{"compound": "Cu2CaCl4", "space_group": "P-42m", "method": "MS-B86bl", "volume per atom [Å³/atom]": 26.6}
{"compound": "CdHgZn2Te4", "space_group": "P-42m", "method": "LDA", "volume per atom [Å³/atom]": 30.4}
{"compound": "SrCu₂O₂", "space_group": "No. 141", "method": "PBEsol", "volume per atom [Å³/atom]": 14.4}
{"compound": "MgTe", "space_group": "Fm-3m", "system": "at 2 GPa", "lab value": "MgTe (P63mc) at ambient pressure: volume = 33.00 Å³/atom (diffraction)", "method": "r2SCAN", "volume per atom [Å³/atom]": 25.3}
{"compound": "Bi2WO6", "space_group": "Aea2", "system": "-2.25% uniaxial strain along [010]", "lab value": "unstrained Bi2WO6 (Pca21): volume = 13.53 Å³/atom (296 K, diffraction)", "method": "PET-MAD-S 1.6 (machine-learned potential)", "volume per atom [Å³/atom]": 13.8}
{"compound": "L12 Pt₃Sn", "space_group": "No. 221", "system": "biaxially strained by -0.5% in the (111) plane", "lab value": "unstrained Pt3Sn (Pm-3m): volume = 16.00 Å³/atom (diffraction)", "method": "HSE06", "volume per atom [Å³/atom]": 16.1}
{"compound": "NbPt3", "space_group": "P63/mmc", "lab value": "NbPt3 (P21/m): volume = 15.35 Å³/atom (diffraction)", "method": "PBEsol", "volume per atom [Å³/atom]": 15.4}
{"compound": "In2BNP2", "space_group": "Cm", "system": "-1.5% uniaxial strain along [001]", "method": "optPBE-vdW", "volume per atom [Å³/atom]": 17.6}
{"compound": "LiNi₂Au₉", "space_group": "No. 164", "method": "MACE-MPA-0 (machine-learned potential)", "volume per atom [Å³/atom]": 16.5}
{"compound": "Hf₆N₂O", "space_group": "No. 162", "method": "PBEsol", "volume per atom [Å³/atom]": 15.0}
{"compound": "NaAg₂ScCl₆", "space_group": "No. 148", "system": "uniaxial strain ε = -2% along [11̄00]", "method": "PBEsol", "volume per atom [Å³/atom]": 23.1}
{"compound": "Mg₃YPd₄", "space_group": "No. 123", "method": "PET-OMAD-S (machine-learned potential)", "volume per atom [Å³/atom]": 17.0}